{"compound": "AgIn3Sb2Te2", "space_group": "P-4m2", "method": "r2SCAN", "modulus of elasticity in shear [GPa]": 18, "tensile modulus [GPa]": 46}
{"compound": "Ba2BiTaO6", "space_group": "C2/m", "method": "G₀W₀@r2SCAN (with r2SCAN's spin-orbit coupling added)", "calculated spin-orbit-corrected G0W0 minimum direct gap [eV]": 3.33, "calculated G0W0+SOC direct–fundamental gap difference [eV]": 0.06}
{"compound": "Bi2Si3O9", "space_group": "P63/m", "method": "GLLB-SC", "electronic band gap (DFT, GLLB-SC) [eV]": 6.23}
{"compound": "rock-salt GaTe", "space_group": "Fm-3m", "method": "r2SCAN", "bulk elastic modulus [GPa]": 54, "measured": "GaTe (C2/m): bulk modulus = 30 GPa (lattice constants under pressure)"}
{"compound": "(10-11) MnNiAs surface", "space_group": "P-62m", "method": "r2SCAN", "surface formation energy [J m⁻²]": 1.13}
{"compound": "BaBi2O4", "space_group": "C2/m", "method": "the RPA on parting layers (on PBEsol's orbitals, with r2SCAN+rVV10's spacing and relaxation)", "ACFDT-RPA exfoliation energy E_exf [meV/Å²]": 15.6}
{"compound": "ZnGa2Ge3Te2", "space_group": "C2", "method": "r2SCAN", "net magnetic moment μ [μ_B/atom]": 0.00}
{"compound": "Co10AlB3", "space_group": "Fm-3m", "method": "r2SCAN", "bulk elastic modulus [GPa]": 223}
{"compound": "(110) Na2UTiO6 surface", "space_group": "P21/c", "method": "r2SCAN", "surface formation energy [J m⁻²]": 0.82}
{"compound": "ordered SnTe0.25Se0.75", "space_group": "Pm", "method": "r2SCAN+rVV10", "ρ [g/cm^3]": 6.10, "energy relative to the most stable decomposition products [meV per atom]": 14, "cohesive energy of the solid [eV/atom]": 3.47}
{"compound": "Hg8Cd7MoTe8S8", "space_group": "P1", "method": "r2SCAN+rVV10", "cell volume per atom [Å³ per atom]": 29.5}
{"compound": "ScBr", "space_group": "R-3m", "method": "r2SCAN+D4", "heat of formation [eV/atom]": -1.33}